- PuSn (Fm-3m): DFT-PBEsol (remark: not the ground state) ρ 10.27 g/cm³, mean nearest-neighbour distance 3.084 Å, unit-cell edge length a 6.168 Å, avg. NN distance at the Sn site (6 neighbors) 3.084 Å
- PbAlBa<sub>6</sub>Sb (P-6): DFT (r2SCAN) ρ 4.955 g/cm³, mean nearest-neighbour distance 3.607 Å, unit-cell edge length a 9.176 Å, c-axis lattice parameter 5.422 Å, avg. NN distance at the Pb site (9 neighbors) 3.732 Å
- GaAlN<sub>2</sub> (P3m1), P3m1 order with 38% unlike pairs: DFT (r2SCAN) ρ 4.744 g/cm³, mean nearest-neighbour distance 1.907 Å, unit-cell edge length a 3.146 Å, c-axis lattice parameter 20.38 Å
- Ni<sub>2</sub>RuV<sub>2</sub>Si<sub>4</sub> (P3m1): DFT-PBEsol ρ 5.721 g/cm³, mean nearest-neighbour distance 2.365 Å, unit-cell edge length a 3.789 Å, c-axis lattice parameter 10.10 Å, avg. NN distance at the Ru site (8 neighbors) 2.451 Å
- InAlNb<sub>6</sub> (Pm-3): DFT (r2SCAN) ρ 8.060 g/cm³, mean nearest-neighbour distance 2.626 Å, unit-cell edge length a 5.242 Å, avg. NN distance at the In site (12 neighbors) 2.952 Å
- Sb<sub>10</sub>Te<sub>3</sub> (R-3m): r²SCAN+D3(BJ) ρ 6.544 g/cm³, mean nearest-neighbour distance 2.965 Å, unit-cell edge length a 4.316 Å, c-axis lattice parameter 75.52 Å, mean first-shell distance at the Sb site 2.974 Å [measured: a = 4.289, c = 75.51 Å (293 K, diffraction)]
- Sn<sub>3</sub>Ge<sub>5</sub>Se<sub>8</sub> (Cm): DFT-PBEsol ρ 5.996 g/cm³, mean nearest-neighbour distance 2.728 Å, unit-cell edge length a 7.057 Å, unit cell dimension b 4.016 Å, c-axis lattice parameter 26.49 Å, conventional unit cell angle β 94.62 °
- ZrTi<sub>2</sub>SrO<sub>6</sub> (P4/mmm): DFT-PBEsol ρ 5.402 g/cm³, mean nearest-neighbour distance 2.060 Å, unit-cell edge length a 3.859 Å, c-axis lattice parameter 7.649 Å, avg. NN distance at the Ti site (6 neighbors) 1.928 Å
- CoRuVSi<sub>3</sub> (Pmm2): DFT (r2SCAN) ρ 5.839 g/cm³, mean nearest-neighbour distance 2.342 Å, unit-cell edge length a 3.775 Å, unit cell dimension b 3.863 Å, c-axis lattice parameter 5.756 Å, avg. NN distance at the V site (10 neighbors) 2.608 Å
- C<sub>10</sub>H<sub>16</sub>N<sub>2</sub>S<sub>2</sub> (P-1), at 1 GPa: HSE06+D3 ρ 1.389 g/cm³, mean nearest-neighbour distance 1.144 Å, mean first-shell distance at the S site 1.742 Å
- Sc<sub>4</sub>SiPS<sub>2</sub> (Fmmm): DFT-PBEsol ρ 3.494 g/cm³, mean nearest-neighbour distance 2.607 Å
- rock-salt HgSe (Fm-3m): DFT (r2SCAN) ρ 9.826 g/cm³, mean nearest-neighbour distance 2.869 Å, unit-cell edge length a 5.739 Å, closest interatomic contact involving mercury 2.869 Å [measured: HgSe (tiemannite, F-43m): density 8.266 g/cm³]
- MoTi<sub>3</sub>Se<sub>6</sub> (R-3): DFT (r2SCAN) ρ 5.752 g/cm³, mean nearest-neighbour distance 2.583 Å, unit-cell edge length a 6.323 Å, c-axis lattice parameter 17.84 Å, mean first-shell distance at the Ti site 2.626 Å
- La2YScGa4 (P4/mmm): DFT (r2SCAN) ρ 6.069 g/cm³, mean nearest-neighbour distance 3.066 Å, unit-cell edge length a 5.118 Å, c-axis lattice parameter 7.213 Å, avg. NN distance at the Y site (8 neighbors) 2.995 Å
- Ag<sub>2</sub>CsRbTe<sub>2</sub> (P-3m1): hybrid DFT (HSE06) ρ 5.200 g/cm³, mean nearest-neighbour distance 3.159 Å, unit-cell edge length a 4.839 Å, c-axis lattice parameter 10.85 Å, avg. NN distance at the Cs site (12 neighbors) 3.972 Å
- Al<sub>2</sub>Co<sub>3</sub>Ta<sub>3</sub> (R32): DFT (r2SCAN) ρ 11.36 g/cm³, mean nearest-neighbour distance 2.484 Å, unit-cell edge length a 7.080 Å, c-axis lattice parameter 7.813 Å, avg. NN distance at the Ta site (12 neighbors) 2.764 Å
- Bi6S2Te7 (C2/m), -4.5% biaxial strain in the (100) plane: r²SCAN+D3(BJ) ρ 7.301 g/cm³, mean nearest-neighbour distance 2.945 Å, smallest first-neighbour distance of bismuth 2.733 Å, longest center-to-vertex distance in the Bi coordination polyhedron 3.262 Å, out-of-plane strain ε<sub>⊥</sub> for the (100) orientation 10.72 %
- VWTa2C4 (R-3m): DFT (r2SCAN) ρ 12.80 g/cm³, mean nearest-neighbour distance 2.173 Å, unit-cell edge length a 3.104 Å, c-axis lattice parameter 30.07 Å, avg. NN distance at the Ta site (6 neighbors) 2.205 Å
- Nb<sub>3</sub>Te<sub>5</sub> (P1): DFT (r2SCAN) ρ 7.341 g/cm³, mean nearest-neighbour distance 2.762 Å, unit-cell edge length a 6.550 Å, unit cell dimension b 8.007 Å, c-axis lattice parameter 8.868 Å, mean first-shell distance at the Te site 2.806 Å
- Sn<sub>2</sub>NbS<sub>6</sub> (R-3): r²SCAN+D3(BJ) ρ 4.284 g/cm³, mean nearest-neighbour distance 2.506 Å, unit-cell edge length a 6.341 Å, c-axis lattice parameter 17.45 Å, avg. NN distance at the Nb site (6 neighbors) 2.483 Å
- InBiCa<sub>2</sub>S<sub>5</sub> (Cmc2<sub>1</sub>): hybrid DFT (HSE06) ρ 4.416 g/cm³, mean nearest-neighbour distance 2.626 Å, unit-cell edge length a 3.967 Å, unit cell dimension b 17.45 Å, c-axis lattice parameter 12.26 Å, avg. NN distance at the Ca site (8 neighbors) 3.083 Å
- Mg<sub>5</sub>S<sub>3</sub>Se<sub>2</sub> (Cm): DFT (r2SCAN) ρ 2.604 g/cm³, mean nearest-neighbour distance 2.473 Å, unit-cell edge length a 13.52 Å, unit cell dimension b 4.079 Å, c-axis lattice parameter 9.993 Å, conventional unit cell angle β 119.6 °
- SnVZrS<sub>6</sub> (P3m1): r²SCAN+rVV10 ρ 3.952 g/cm³, mean nearest-neighbour distance 2.506 Å, unit-cell edge length a 3.562 Å, c-axis lattice parameter 17.33 Å, avg. NN distance at the V site (6 neighbors) 2.431 Å
- Pt<sub>4</sub>TaS<sub>6</sub>Se<sub>4</sub> (P3m1): r²SCAN+rVV10 ρ 8.030 g/cm³, mean nearest-neighbour distance 2.450 Å, unit-cell edge length a 3.578 Å, c-axis lattice parameter 27.40 Å, avg. NN distance at the Pt site (6 neighbors) 2.430 Å
- Ga<sub>5</sub>NiLu (P4/mmm): DFT-PBEsol ρ 8.455 g/cm³, mean nearest-neighbour distance 2.577 Å, unit-cell edge length a 4.163 Å, c-axis lattice parameter 6.598 Å, avg. NN distance at the Lu site (14 neighbors) 2.963 Å
- ZrGe<sub>2</sub>SiO<sub>8</sub> (Cmmm): DFT (r2SCAN) ρ 5.542 g/cm³, mean nearest-neighbour distance 1.863 Å, unit-cell edge length a 6.204 Å, unit cell dimension b 6.420 Å, c-axis lattice parameter 5.907 Å, avg. NN distance at the Zr site (6 neighbors) 2.059 Å
- CuAgRh<sub>4</sub> (Amm2): DFT (r2SCAN) ρ 11.51 g/cm³, mean nearest-neighbour distance 2.628 Å, unit-cell edge length a 4.430 Å, unit cell dimension b 8.017 Å, c-axis lattice parameter 4.736 Å, avg. NN distance at the Rh site (12 neighbors) 2.706 Å
- Al<sub>6</sub>Cu<sub>3</sub>Pt (P3m1): DFT (r2SCAN) ρ 6.072 g/cm³, mean nearest-neighbour distance 2.464 Å, unit-cell edge length a 4.157 Å, c-axis lattice parameter 10.01 Å, avg. NN distance at the Pt site (11 neighbors) 2.641 Å
- Zr2Si3Ge (Amm2): DFT (r2SCAN) ρ 5.487 g/cm³, mean nearest-neighbour distance 2.608 Å, unit-cell edge length a 3.691 Å, unit cell dimension b 3.712 Å, c-axis lattice parameter 14.99 Å, avg. NN distance at the Zr site (10 neighbors) 2.836 Å
- MnLaSb<sub>2</sub> (P4/nmm): DFT (r2SCAN) ρ 6.794 g/cm³, mean nearest-neighbour distance 2.997 Å, unit-cell edge length a 4.398 Å, c-axis lattice parameter 11.05 Å, avg. NN distance at the La site (12 neighbors) 3.485 Å
- AuMo<sub>2</sub> (I4/mmm): DFT (r2SCAN) ρ 13.33 g/cm³, mean nearest-neighbour distance 2.683 Å, unit-cell edge length a 2.683 Å, c-axis lattice parameter 13.46 Å, avg. NN distance at the Mo site (12 neighbors) 2.854 Å
- MoCoSi (P4/nmm): DFT (r2SCAN) ρ 8.086 g/cm³, mean nearest-neighbour distance 2.345 Å, unit-cell edge length a 3.491 Å, c-axis lattice parameter 6.165 Å, closest interatomic contact involving molybdenum 2.561 Å